According to r2SCAN+rVV10, monoclinic KCuSe3 [No. 15] has a mean interband ε2 from 800 to 2500 nm of 16. At the DFT-r2SCAN level, cubic Sc6Sn2ON [No. 225] shows a states at the Fermi level per eV per atom of its element (Sc 3d) of 1.04, a states at the Fermi level per eV per atom of its element (Sn 5s) of 0.015, a states at the Fermi level per eV per atom of its element (Sn 5p) of 0.17, a states at the Fermi level per eV per atom of its element (O 2p) of 0.073 and a states at the Fermi level per eV per atom of its element (N 2p) of 0.088. At the DFT-r2SCAN level, monoclinic Mg8Pd2Sn [No. 12] shows an energy of formation of -0.30 eV/atom. At the r2SCAN shifted to the HSE06 gap level, orthorhombic barium orthosilicate [No. 62] shows a refractive index at long wavelengths of 1.70, an electronic permittivity of 2.88, a refractive index at 589 nm of 1.72, a birefringence at long wavelengths of 0.006, a birefringence at 589 nm of 0.008 and a Abbe number of 50. When Ba2SiO4 (Pnma) is measured, the refractive index is 1.81 (at 589 nm, least principal value, immersion). At the r2SCAN shifted to the HSE06 gap level, tetragonal CdMnGa4S8 [No. 81] shows a refractive index at 589 nm (across c) of 2.39 and a refractive index at 589 nm (along c) of 2.37. At the DFT-r2SCAN level, trigonal Li3SmSb2 [No. 164] shows a states at Fermi level with spin-orbit coupling of 0.03 per eV per atom. At the DFT-r2SCAN level, cubic Y2ZnO4 [No. 227] shows a r2SCAN gap without the coupling of 3.19 eV. At the r2SCAN+rVV10 level, monoclinic BiCdCl [No. 8] shows a hole density of states mass of 2.1 m_e, an effective density of valence states at 300 K of 7.6e+19 per cm³ and a distance to the next valence band of 0.41 eV. According to DFT-r2SCAN, orthorhombic Fe6RhPt5 [No. 71] has a magnetisation of 1.54 T and a spin polarisation at Fermi level of -61 %. At the r2SCAN shifted to the HSE06 gap + spin-orbit coupling level, rhombohedral Sr3Bi2Te2S4 [No. 166] shows a refractive index at long wavelengths of 3.27, an electronic permittivity of 10.7, a refractive index at 589 nm of 3.54, a birefringence at long wavelengths of 0.418, a birefringence at 589 nm of 0.011 and an onset of direct absorption at 1 per μm of 0.70 eV. At the DFT-r2SCAN level, Fe3Rh2Ir3 [Pmmm] shows a nearest neighbours (Fe–Ir) of 2.60 Å, a nearest neighbours (Fe–Rh) of 2.60 Å and a nearest neighbours (Rh–Ir) of 2.68 Å. At the DFT-r2SCAN level, monoclinic KScTe2O8 [No. 15] shows a mean Bader basin volume (K) of 16.9 Å³, a mean Bader basin volume (Sc) of 8.8 Å³, a mean Bader basin volume (Te) of 8.7 Å³ and a mean Bader basin volume (O) of 13.1 Å³.